First-principles data

KNa2Au3SbP [R3m, No. 160] was studied in PET-OMAD-S (machine-learned potential), where its volume per atom equals 24 Å³/atom. Bi3SbP4S4 [P1] was studied in optB88-vdW, where its volume per atom equals 28 Å³/atom. YGaN2 [P2/m, No. 10] was studied in OFR2, where its volume per atom equals 12 Å³/atom. Within PBEsol, TaVCo6 [Cmmm, No. 65] is found to have a volume per atom of 11 Å³/atom. CdHg2ZnTe4 [Amm2] was studied in PET-OMat-S (machine-learned potential), where its volume per atom equals 35 Å³/atom. As measured, LiZnPO4 (Cc) has a volume of 11.97 Å³/atom (diffraction). LiZnPO4 [I-4, No. 82] was studied in HSE06, where its volume per atom equals 12 Å³/atom. Experimentally, TiPt3 (Pm-3m) has a volume of 14.80 Å³/atom (diffraction). Within optB88-vdW, L12 TiPt3 is found to have a volume per atom of 15 Å³/atom. CaSrSTe [R3m] was studied in optB88-vdW, where its volume per atom equals 30 Å³/atom. CaPdGa2Si [I4mm, No. 107] was studied in r2SCAN, where its volume per atom equals 19 Å³/atom. Within HSE06, AgGa3As2Te2 [P-4m2, No. 115] is found to have a volume per atom of 27 Å³/atom. NbMo2Al9 [Fmmm, No. 69] was studied in PET-OMat-S (machine-learned potential), where its volume per atom equals 15 Å³/atom. Within PET-OMAD-S (machine-learned potential), Pd9Al2Sn [P-3m1, No. 164] is found to have a volume per atom of 15 Å³/atom.